Calculated properties

| Crystal | Space group | Case | expt. | Theory | Result |
|---|---|---|---|---|---|
| ordered GeS0.25Se0.75 | Pm, no. 6 | - | GeS0.25Se0.75 (alloy, Pnma): band gap = 1.27 eV (nanostructure, diffuse reflectance) | DFT-PBEsol | theoretical band gap 0.86 eV |
| KHgSb | P63/mmc, no. 194 | - | - | DFT-PBE | bulk modulus B_0 21 GPa |
| Al2CoCu | P4/mmm, no. 123 | - | - | DFT-PBEsol | lowest q = 0 optical phonon frequency ν_opt (minus sign if imaginary) 156.2 cm-1 |
| Co2NiCu | I4/mmm, no. 139 | - | - | DFT-PBE | lowest q = 0 optical phonon frequency ν_opt (minus sign if imaginary) 181.0 cm-1 |
| WReSe4 | P21/m | at 6 GPa | - | PBE+D3(BJ) | volume 18.5 Å³ per atom |
| Sc2CO5 | Imm2, no. 44 | - | - | DFT-r2SCAN | theoretical smallest valence-to-conduction band gap at the same k-point 2.678 eV |
| Cu2ScGaO4 | P-3m1, no. 164 | - | - | MS2 | theoretical smallest valence-to-conduction band gap at the same k-point 1.925 eV |
| SnSi4Ge5 | Cm | -1.5% uniaxial strain along [010] | - | PET-OMat-S (machine-learned potential) | volume 23.1 Å³ per atom |
| Ba2ScNbO6 | P4/mmm, no. 123 | - | - | PBE0 | theoretical band gap 2.45 eV |
| K6MnSe4 | P63mc, no. 186 | ferromagnetic order | K6MnSe4 (P63mc): volume = 32.69 Å³/atom (diffraction) | DFT-PBEsol | volume 31.9 Å³ per atom |
| PtCoPd | I4mm | - | - | DFT (LDA) | theoretical band gap 0.00 eV |
| SnGeSi | Cm, no. 8 | (100)-plane biaxial strain: +2.4% | - | DFT-PBE | average DOS within approximately ±0.4 eV of the Fermi level 0.141 states/eV per atom; strain energy per atom 9.494 meV atom⁻¹; mean in-plane stress σ_∥ (positive = tensile) 2.408 GPa |